First-principles data

compound; space group; case; functional; remark; ΔEf [eV per atom]; measured
bismuth selenochloride; No. 62; -; PBE; -; -0.70; -
Sn4SO3; -; sheet; PBE; doubtful: it includes the strain energy of another functional's geometry; -0.93; -
Zn2Ga3AlO8; No. 166; -; PBEsol+D3(BJ); doubtful: it includes the strain energy of another functional's geometry; -2.10; -
MoV3O8; Cm; -; PBE; -; -2.21; -
LaSH; No. 129; -; revPBE+D3(BJ); doubtful: it includes the strain energy of another functional's geometry; -1.79; -
Hf3SiO8; No. 65; -; MACE-MPA-0 (machine-learned potential); -; -3.38; -
ferrous chloride; No. 166; -; rev-vdW-DF2; -; -0.84; formation enthalpy -341.8 kJ/mol (298 K, review of thermochemical data)
zinc-blende cadmium oxide; -; -; PBE+D3; -; -1.07; CdO (cubic, Fm-3m): formation enthalpy -258.4 kJ/mol (298 K)